Computed values

LDA+U predicts that sulvanite-type copper tantalum selenide (+2.4% uniaxial strain along [111]) has a volume per atom of 21.4 Å3/atom.
DFT (PBEsol) gives Al2 Hf1 O6 Pb1 (I4̄2m) (at 10 GPa) a volume per atom of 9.9 Å3/atom.
DFT (PBEsol) gives In4Se3S (Pm-3m) (+3% uniaxial strain along [111]) a volume per atom of 24.0 Å3/atom.
DFT (PBEsol) predicts that Al1 Cu1 Pt1 (P3m1) (at 9 GPa) has a volume per atom of 13.2 Å3/atom.
GFN1-xTB (tight binding) gives As2 B5 N3 (R3m) a volume per atom of 8.8 Å3/atom.
DFT (PBE) gives Co2 Ni1 Si6 (I4/mmm) (+1% uniaxial strain along [100]) a volume per atom of 13.0 Å3/atom.
PBE+D3(BJ) predicts that Ga1 In1 S1 Se1 (R3m) (-0.8% biaxial strain in the (0001) plane) has a volume per atom of 25.0 Å3/atom.
DFT (PBEsol) gives C1 Ca4 I4 (I4/mmm) (at 4.5 GPa) a volume per atom of 25.7 Å3/atom.
DFT (PBEsol) predicts that C4 Ta1 V3 (Pm3̄m) has a volume per atom of 9.4 Å3/atom.
PET-OMat-S (machine-learned potential) predicts that Bi1 Ge1 Sb1 Te4 (C2/m) (+2% biaxial strain in the (001) plane) has a volume per atom of 31.7 Å3/atom.
rev-vdW-DF2 gives Se2 Ta1 Te2 W1 (P6̄m2) a volume per atom of 23.6 Å3/atom.
Measurements on unstrained ZrO2 (P42/nmc) find a volume of 11.13 Å³/atom (diffraction). DFT (PBEsol) gives ZrO₂ (zirconium dioxide) (P4₂/nmc) (-2.25% uniaxial strain along [110]) a volume per atom of 11.0 Å3/atom.
DFT (PBEsol) gives SiSn (P3m1) (+1% biaxial strain in the (11-20) plane) a volume per atom of 27.1 Å3/atom.
DFT (PBEsol) predicts that Al2 As6 In5 P1 (Imm2) (-1% biaxial strain in the (001) plane) has a volume per atom of 26.0 Å3/atom.
DFT (PBEsol) gives Ca2 Nb1 O6 Sc1 (P4/mmm) a volume per atom of 12.7 Å3/atom.
DFT (PBEsol) predicts that As1 Pt2 Sb1 Y2 (R3m) has a volume per atom of 22.2 Å3/atom.